| Crystal | Space group | Method | Remark | Result | lab value |
|---|---|---|---|---|---|
| silver(III) oxide | Fdd2, no. 43 | DFT-r2SCAN | - | a-axis lattice thermal conductivity at 300 K (r2SCAN, phonon BTE) 33.46 W/m-K; κph(300 K) parallel to b from the Peierls–Boltzmann equation at the r²SCAN level 24.16 W/m-K; κL along c at 300 K (r2SCAN-BTE) 12.96 W/m-K; phonon mean free path at 50% cumulative lattice thermal conductivity at 300 K (BTE, r2SCAN) 84.2 nm; direction-averaged phonon thermal conductivity of the isotopically pure crystal at 300 K from the Boltzmann transport equation with r2SCAN 23.94 W/m-K; 4-phonon to total scattering rate ratio for heat-carrying modes (phonon BTE, r2SCAN, 300 K) 5.7 % | - |
| LiMgBN2 | I-4m2 | DFT-r2SCAN | - | a-axis lattice thermal conductivity at 300 K (r2SCAN, phonon BTE) 36.85 W/m-K; κph(300 K) parallel to b from the Peierls–Boltzmann equation at the r²SCAN level 36.85 W/m-K; κL along c at 300 K (r2SCAN-BTE) 28.22 W/m-K; phonon mean free path at 50% cumulative lattice thermal conductivity at 300 K (BTE, r2SCAN) 81.4 nm; direction-averaged phonon thermal conductivity of the isotopically pure crystal at 300 K from the Boltzmann transport equation with r2SCAN 34.97 W/m-K; 4-phonon to total scattering rate ratio for heat-carrying modes (phonon BTE, r2SCAN, 300 K) 12.0 % | - |
| silicon monotelluride | Cmc21, no. 36 | r2SCAN+rVV10 | - | a-axis lattice thermal conductivity at 300 K (r2SCAN, phonon BTE) 13.24 W/m-K; κph(300 K) parallel to b from the Peierls–Boltzmann equation at the r²SCAN level 1.58 W/m-K; κL along c at 300 K (r2SCAN-BTE) 13.88 W/m-K; phonon mean free path at 50% cumulative lattice thermal conductivity at 300 K (BTE, r2SCAN) 27.9 nm; direction-averaged phonon thermal conductivity of the isotopically pure crystal at 300 K from the Boltzmann transport equation with r2SCAN 10.07 W/m-K; 4-phonon to total scattering rate ratio for heat-carrying modes (phonon BTE, r2SCAN, 300 K) 10.0 % | - |
| Ca4GdSe5 | I4/mmm | DFT-r2SCAN | without scattering by electrons or spins; metallic, and in good metals electrons carry most of the heat; the lattice part leaves out scattering by electrons, so may be too high | a-axis lattice thermal conductivity at 300 K (r2SCAN, phonon BTE) 13.78 W/m-K; κph(300 K) parallel to b from the Peierls–Boltzmann equation at the r²SCAN level 13.78 W/m-K; κL along c at 300 K (r2SCAN-BTE) 7.05 W/m-K; direction-averaged phonon thermal conductivity of the isotopically pure crystal at 300 K from the Boltzmann transport equation with r2SCAN 12.43 W/m-K; highest principal lattice thermal conductivity (LTC) at 300 K from an r2SCAN phonon BTE calculation 13.78 W/m-K | - |
| HfGeO4 | I41/a | DFT-r2SCAN | - | a-axis lattice thermal conductivity at 300 K (r2SCAN, phonon BTE) 13.83 W/m-K; κph(300 K) parallel to b from the Peierls–Boltzmann equation at the r²SCAN level 13.83 W/m-K; κL along c at 300 K (r2SCAN-BTE) 9.72 W/m-K; phonon mean free path at 50% cumulative lattice thermal conductivity at 300 K (BTE, r2SCAN) 57.0 nm; direction-averaged phonon thermal conductivity of the isotopically pure crystal at 300 K from the Boltzmann transport equation with r2SCAN 12.58 W/m-K; 4-phonon to total scattering rate ratio for heat-carrying modes (phonon BTE, r2SCAN, 300 K) 2.0 % | - |
| delafossite AgScO2 | - | DFT-r2SCAN | - | a-axis lattice thermal conductivity at 300 K (r2SCAN, phonon BTE) 21.11 W/m-K; κph(300 K) parallel to b from the Peierls–Boltzmann equation at the r²SCAN level 21.11 W/m-K; κL along c at 300 K (r2SCAN-BTE) 29.36 W/m-K; phonon mean free path at 50% cumulative lattice thermal conductivity at 300 K (BTE, r2SCAN) 47.4 nm; direction-averaged phonon thermal conductivity of the isotopically pure crystal at 300 K from the Boltzmann transport equation with r2SCAN 24.00 W/m-K; 4-phonon to total scattering rate ratio for heat-carrying modes (phonon BTE, r2SCAN, 300 K) 15.7 % | - |
| Zn3Hf2O7 | Cmc21 | DFT-r2SCAN | - | a-axis lattice thermal conductivity at 300 K (r2SCAN, phonon BTE) 3.41 W/m-K; κph(300 K) parallel to b from the Peierls–Boltzmann equation at the r²SCAN level 3.39 W/m-K; κL along c at 300 K (r2SCAN-BTE) 3.24 W/m-K; phonon mean free path at 50% cumulative lattice thermal conductivity at 300 K (BTE, r2SCAN) 43.0 nm; direction-averaged phonon thermal conductivity of the isotopically pure crystal at 300 K from the Boltzmann transport equation with r2SCAN 3.36 W/m-K; 4-phonon to total scattering rate ratio for heat-carrying modes (phonon BTE, r2SCAN, 300 K) 7.1 % | - |
| Ca2 Cd1 Se3 | Cc, no. 9 | r2SCAN+rVV10 | - | a-axis lattice thermal conductivity at 300 K (r2SCAN, phonon BTE) 1.82 W/m-K; κph(300 K) parallel to b from the Peierls–Boltzmann equation at the r²SCAN level 1.56 W/m-K; κL along c at 300 K (r2SCAN-BTE) 1.90 W/m-K; phonon mean free path at 50% cumulative lattice thermal conductivity at 300 K (BTE, r2SCAN) 11.2 nm; direction-averaged phonon thermal conductivity of the isotopically pure crystal at 300 K from the Boltzmann transport equation with r2SCAN 1.77 W/m-K; 4-phonon to total scattering rate ratio for heat-carrying modes (phonon BTE, r2SCAN, 300 K) 16.0 % | - |
| Mg7 N6 Si1 | Ibam, no. 72 | DFT-r2SCAN | - | a-axis lattice thermal conductivity at 300 K (r2SCAN, phonon BTE) 8.81 W/m-K; κph(300 K) parallel to b from the Peierls–Boltzmann equation at the r²SCAN level 8.91 W/m-K; κL along c at 300 K (r2SCAN-BTE) 7.33 W/m-K; phonon mean free path at 50% cumulative lattice thermal conductivity at 300 K (BTE, r2SCAN) 52.2 nm; direction-averaged phonon thermal conductivity of the isotopically pure crystal at 300 K from the Boltzmann transport equation with r2SCAN 8.45 W/m-K; 4-phonon to total scattering rate ratio for heat-carrying modes (phonon BTE, r2SCAN, 300 K) 8.7 % | - |
| SnSe | Pnma | r2SCAN+rVV10 | - | a-axis lattice thermal conductivity at 300 K (r2SCAN, phonon BTE) 0.93 W/m-K; κL along c at 300 K (r2SCAN-BTE) 1.43 W/m-K; phonon mean free path at 50% cumulative lattice thermal conductivity at 300 K (BTE, r2SCAN) 13.0 nm; direction-averaged phonon thermal conductivity of the isotopically pure crystal at 300 K from the Boltzmann transport equation with r2SCAN 1.79 W/m-K; 4-phonon to total scattering rate ratio for heat-carrying modes (phonon BTE, r2SCAN, 300 K) 16.0 % | thermal conductivity = 1 W/(m K) (polycrystal, 300 K, total), thermal conductivity = 1.9 W/(m K) (single crystal, along c, 300 K, total) |
| Lu1 N3 Zn3 | P63/mmc, no. 194 | DFT-r2SCAN | - | a-axis lattice thermal conductivity at 300 K (r2SCAN, phonon BTE) 7.53 W/m-K; κph(300 K) parallel to b from the Peierls–Boltzmann equation at the r²SCAN level 7.53 W/m-K; κL along c at 300 K (r2SCAN-BTE) 5.25 W/m-K; phonon mean free path at 50% cumulative lattice thermal conductivity at 300 K (BTE, r2SCAN) 16.6 nm; direction-averaged phonon thermal conductivity of the isotopically pure crystal at 300 K from the Boltzmann transport equation with r2SCAN 7.04 W/m-K; 4-phonon to total scattering rate ratio for heat-carrying modes (phonon BTE, r2SCAN, 300 K) 7.5 % | - |
| Al4 O8 Si1 | C2/m, no. 12 | r2SCAN+rVV10 | - | a-axis lattice thermal conductivity at 300 K (r2SCAN, phonon BTE) 17.83 W/m-K; κph(300 K) parallel to b from the Peierls–Boltzmann equation at the r²SCAN level 42.87 W/m-K; κL along c at 300 K (r2SCAN-BTE) 23.78 W/m-K; phonon mean free path at 50% cumulative lattice thermal conductivity at 300 K (BTE, r2SCAN) 50.4 nm; direction-averaged phonon thermal conductivity of the isotopically pure crystal at 300 K from the Boltzmann transport equation with r2SCAN 28.96 W/m-K; 4-phonon to total scattering rate ratio for heat-carrying modes (phonon BTE, r2SCAN, 300 K) 3.4 % | - |
| Si2 Te1 | Cmcm, no. 63 | r2SCAN+D4 | without scattering by electrons | a-axis lattice thermal conductivity at 300 K (r2SCAN, phonon BTE) 26.61 W/m-K; κph(300 K) parallel to b from the Peierls–Boltzmann equation at the r²SCAN level 1.15 W/m-K; κL along c at 300 K (r2SCAN-BTE) 19.06 W/m-K; direction-averaged phonon thermal conductivity of the isotopically pure crystal at 300 K from the Boltzmann transport equation with r2SCAN 16.96 W/m-K; largest principal value of the lattice thermal conductivity tensor at 300 K from r²SCAN with van der Waals interactions 26.6 W/m-K | - |
| Ge1 O6 Te2 | P21/c, no. 14 | DFT-r2SCAN | - | a-axis lattice thermal conductivity at 300 K (r2SCAN, phonon BTE) 11.23 W/m-K; κph(300 K) parallel to b from the Peierls–Boltzmann equation at the r²SCAN level 4.57 W/m-K; κL along c at 300 K (r2SCAN-BTE) 7.33 W/m-K; phonon mean free path at 50% cumulative lattice thermal conductivity at 300 K (BTE, r2SCAN) 59.7 nm; direction-averaged phonon thermal conductivity of the isotopically pure crystal at 300 K from the Boltzmann transport equation with r2SCAN 7.48 W/m-K; 4-phonon to total scattering rate ratio for heat-carrying modes (phonon BTE, r2SCAN, 300 K) 6.0 % | - |
| Ca1 Ga4 O7 | C2/c, no. 15 | DFT-r2SCAN | - | a-axis lattice thermal conductivity at 300 K (r2SCAN, phonon BTE) 6.07 W/m-K; κph(300 K) parallel to b from the Peierls–Boltzmann equation at the r²SCAN level 6.06 W/m-K; κL along c at 300 K (r2SCAN-BTE) 9.24 W/m-K; phonon mean free path at 50% cumulative lattice thermal conductivity at 300 K (BTE, r2SCAN) 42.2 nm; direction-averaged phonon thermal conductivity of the isotopically pure crystal at 300 K from the Boltzmann transport equation with r2SCAN 7.27 W/m-K; 4-phonon to total scattering rate ratio for heat-carrying modes (phonon BTE, r2SCAN, 300 K) 8.6 % | - |
| CsZnAuSe2 | Cmme | DFT-r2SCAN | - | a-axis lattice thermal conductivity at 300 K (r2SCAN, phonon BTE) 0.90 W/m-K; κph(300 K) parallel to b from the Peierls–Boltzmann equation at the r²SCAN level 0.35 W/m-K; κL along c at 300 K (r2SCAN-BTE) 0.92 W/m-K; phonon mean free path at 50% cumulative lattice thermal conductivity at 300 K (BTE, r2SCAN) 8.2 nm; direction-averaged phonon thermal conductivity of the isotopically pure crystal at 300 K from the Boltzmann transport equation with r2SCAN 0.73 W/m-K; 4-phonon to total scattering rate ratio for heat-carrying modes (phonon BTE, r2SCAN, 300 K) 20.0 % | - |
| sodium silicide | C2/c, no. 15 | DFT-r2SCAN | - | a-axis lattice thermal conductivity at 300 K (r2SCAN, phonon BTE) 0.75 W/m-K; κph(300 K) parallel to b from the Peierls–Boltzmann equation at the r²SCAN level 0.60 W/m-K; κL along c at 300 K (r2SCAN-BTE) 0.72 W/m-K; phonon mean free path at 50% cumulative lattice thermal conductivity at 300 K (BTE, r2SCAN) 5.7 nm; direction-averaged phonon thermal conductivity of the isotopically pure crystal at 300 K from the Boltzmann transport equation with r2SCAN 0.73 W/m-K; 4-phonon to total scattering rate ratio for heat-carrying modes (phonon BTE, r2SCAN, 300 K) 21.0 % | - |
| TlTiSbO6 | P312 | DFT-r2SCAN | - | a-axis lattice thermal conductivity at 300 K (r2SCAN, phonon BTE) 6.67 W/m-K; κph(300 K) parallel to b from the Peierls–Boltzmann equation at the r²SCAN level 6.67 W/m-K; κL along c at 300 K (r2SCAN-BTE) 6.08 W/m-K; phonon mean free path at 50% cumulative lattice thermal conductivity at 300 K (BTE, r2SCAN) 35.6 nm; direction-averaged phonon thermal conductivity of the isotopically pure crystal at 300 K from the Boltzmann transport equation with r2SCAN 6.49 W/m-K; 4-phonon to total scattering rate ratio for heat-carrying modes (phonon BTE, r2SCAN, 300 K) 5.3 % | - |
| Ag1 As1 Cu2 Te4 | I-42m, no. 121 | r2SCAN+rVV10 | without scattering by electrons | a-axis lattice thermal conductivity at 300 K (r2SCAN, phonon BTE) 2.77 W/m-K; κph(300 K) parallel to b from the Peierls–Boltzmann equation at the r²SCAN level 2.77 W/m-K; κL along c at 300 K (r2SCAN-BTE) 1.95 W/m-K; direction-averaged phonon thermal conductivity of the isotopically pure crystal at 300 K from the Boltzmann transport equation with r2SCAN 2.52 W/m-K; highest principal lattice thermal conductivity (LTC) at 300 K from an r2SCAN phonon BTE calculation 2.77 W/m-K | - |
| ZnTe | F-43m | DFT-r2SCAN | - | a-axis lattice thermal conductivity at 300 K (r2SCAN, phonon BTE) 19.07 W/m-K; κph(300 K) parallel to b from the Peierls–Boltzmann equation at the r²SCAN level 19.07 W/m-K; κL along c at 300 K (r2SCAN-BTE) 19.07 W/m-K; phonon mean free path at 50% cumulative lattice thermal conductivity at 300 K (BTE, r2SCAN) 464.3 nm; direction-averaged phonon thermal conductivity of the isotopically pure crystal at 300 K from the Boltzmann transport equation with r2SCAN 19.89 W/m-K; 4-phonon to total scattering rate ratio for heat-carrying modes (phonon BTE, r2SCAN, 300 K) 23.0 % | thermal conductivity = 18 W/(m K) (300 K) |
| CaGe2O5 | P-1 | DFT-r2SCAN | - | a-axis lattice thermal conductivity at 300 K (r2SCAN, phonon BTE) 7.06 W/m-K; κph(300 K) parallel to b from the Peierls–Boltzmann equation at the r²SCAN level 7.27 W/m-K; κL along c at 300 K (r2SCAN-BTE) 7.49 W/m-K; phonon mean free path at 50% cumulative lattice thermal conductivity at 300 K (BTE, r2SCAN) 29.7 nm; direction-averaged phonon thermal conductivity of the isotopically pure crystal at 300 K from the Boltzmann transport equation with r2SCAN 7.64 W/m-K; 4-phonon to total scattering rate ratio for heat-carrying modes (phonon BTE, r2SCAN, 300 K) 5.7 % | - |
| GeTe | Cmcm | r2SCAN+D4 | without scattering by electrons | a-axis lattice thermal conductivity at 300 K (r2SCAN, phonon BTE) 5.85 W/m-K; κph(300 K) parallel to b from the Peierls–Boltzmann equation at the r²SCAN level 0.77 W/m-K; κL along c at 300 K (r2SCAN-BTE) 6.10 W/m-K; direction-averaged phonon thermal conductivity of the isotopically pure crystal at 300 K from the Boltzmann transport equation with r2SCAN 4.35 W/m-K; highest principal lattice thermal conductivity (LTC) at 300 K from an r2SCAN phonon BTE calculation 6.10 W/m-K | GeTe (R3m): thermal conductivity = 8 W/(m K) (300 K), thermal conductivity = 3 W/(m K) (300 K, lattice part) |
| Ca4 O9 Ta2 | P-3c1, no. 165 | DFT-r2SCAN | - | a-axis lattice thermal conductivity at 300 K (r2SCAN, phonon BTE) 4.72 W/m-K; κph(300 K) parallel to b from the Peierls–Boltzmann equation at the r²SCAN level 4.72 W/m-K; κL along c at 300 K (r2SCAN-BTE) 5.08 W/m-K; phonon mean free path at 50% cumulative lattice thermal conductivity at 300 K (BTE, r2SCAN) 43.5 nm; direction-averaged phonon thermal conductivity of the isotopically pure crystal at 300 K from the Boltzmann transport equation with r2SCAN 4.89 W/m-K; 4-phonon to total scattering rate ratio for heat-carrying modes (phonon BTE, r2SCAN, 300 K) 4.1 % | - |
| CdInAsS | R3m | r2SCAN+rVV10 | - | a-axis lattice thermal conductivity at 300 K (r2SCAN, phonon BTE) 12.83 W/m-K; κph(300 K) parallel to b from the Peierls–Boltzmann equation at the r²SCAN level 12.83 W/m-K; κL along c at 300 K (r2SCAN-BTE) 12.86 W/m-K; phonon mean free path at 50% cumulative lattice thermal conductivity at 300 K (BTE, r2SCAN) 191.8 nm; direction-averaged phonon thermal conductivity of the isotopically pure crystal at 300 K from the Boltzmann transport equation with r2SCAN 13.10 W/m-K; 4-phonon to total scattering rate ratio for heat-carrying modes (phonon BTE, r2SCAN, 300 K) 29.7 % | - |